r²SCAN+rVV10 gives rhombohedral LiFe2IO6 in R3, rhombohedral an average volume per atom of 11.2 Å^3/atom. DFT (PBEsol) predicts that trigonal magnesium metaphosphate (MgP2O6) in P-31m, trigonal has an average volume per atom of 8.7 Å^3/atom. DFT (r2SCAN) predicts that monoclinic NaSr2AcSe4 in P2/m, monoclinic has an average volume per atom of 30.7 Å^3/atom. MACE-MPA-0 (machine-learned potential) gives B2 AuMg an average volume per atom of 18.0 Å^3/atom. In experiments on it, the volume is 17.31 Å³/atom (diffraction). SG4 gives orthorhombic Ag2InSn in Amm2, orthorhombic an average volume per atom of 20.6 Å^3/atom. SOGGA11 gives monoclinic Na2LaBiSe4 in P2/m, monoclinic an average volume per atom of 28.4 Å^3/atom. DFT (r2SCAN) gives tetragonal Mg2CdZnO4 in P-4m2, tetragonal (at 8 GPa) an average volume per atom of 12.2 Å^3/atom. DFT (r2SCAN) gives beta-zirconium monosilicide in Cmcm, orthorhombic (under uniaxial strain of -1.2% in the [010] direction) an average volume per atom of 17.5 Å^3/atom. As measured, unstrained ZrSi (Cmcm) has a volume of 17.49 Å³/atom (diffraction).